Computed values

| Formula | Symmetry | System | measured | Theory | Remark | Result |
|---|---|---|---|---|---|---|
| nickel monoaluminide | P4/mmm | same cell size and shape as TiAl | - | PBEsol | - | net magnetic moment μ 0.00 μ_B/atom |
| TiIn3N4 (titanium indium nitride) | Pm-3m | - | - | PBE | - | electronic DOS in a window of about ±0.4 eV centered on the Fermi energy 0.303 states/eV per atom; near-E_F spin polarization 82.51 %; largest atomic spin magnetic moment 1.128 μB |
| zincblende aluminum monophosphide | F-43m | - | - | LDA | - | hole eff. mass (directional harmonic avg.) 0.345 m0; polycrystalline shear modulus in the Voigt-Reuss-Hill approximation 46.99 GPa; VRH Young's modulus 120.0 GPa; c11 131.7 GPa; c12 68.54 GPa |
| WNbC2 (tungsten niobium carbide) | Imm2 | - | - | PBE | - | ΔE_f -0.21 eV per atom |
| K4ZnAsP | R3m | - | - | PBE | - | K_0 16 GPa |
| B2 YMg | Pm-3m | - | - | TPSS | - | electronic DOS in a window of about ±0.2 eV centered on the Fermi energy 1.274 states/eV per atom; mean magnitude of the group velocity on the Fermi surface 3.036 10⁵ m/s |
| rocksalt sodium hydride | - | - | - | HSE06@PBE | - | calculated band-gap energy 4.88 eV |
| ZrMoC (zirconium molybdenum carbide) | I41md | same cell size and shape as TiMoC | - | revPBE | - | electronic DOS in a window of about ±0.2 eV centered on the Fermi energy 0.523 states/eV per atom |
| beta-cristobalite SiO2 | I-42d | +2.25% biaxial strain in the (001) plane, other dimensions held | unstrained SiO2 (P42/mnm): optical gap 8.75 eV (single crystal, 290 K, optical absorption threshold) | HSE06@PBE | - | calculated min. direct gap 7.546 eV |
| Zn2SO | P-4m2 | - | - | r²SCAN | doubtful: the cell and its end members may not have kept one structure | energy relative to the composition-weighted average of ZnS and ZnO in their F-43m forms 104.0 meV per atom |
| NiAg3 | P-6m2 | - | - | PBEsol | - | ΔE_f 0.17 eV per atom |
| purple plague (gold dialuminide) | Fm-3m | +1% isotropic strain within the (001) plane | unstrained AuAl2 (Fm-3m): resistivity 8 μΩ cm | r²SCAN | - | intrinsic resistivity at 300 K 6.1 μΩ·cm |
| ZrVC2 | P4/mmm | - | - | LDA | - | atomic volume 10.7 Å³ per atom |
| L12 ScPd3 | Pm-3m | - | - | PBEsol | - | electron-phonon coupling strength λ 0.247; electron mean free path at room temperature 14.21 nm |
| ordered Zn0.5Cd0.5Te | P-4m2 | - | - | TASK | - | calculated band-gap energy 2.22 eV |
| NbV intermetallic | Pm-3m | - | - | revPBE | - | atomic volume 16.2 Å³ per atom |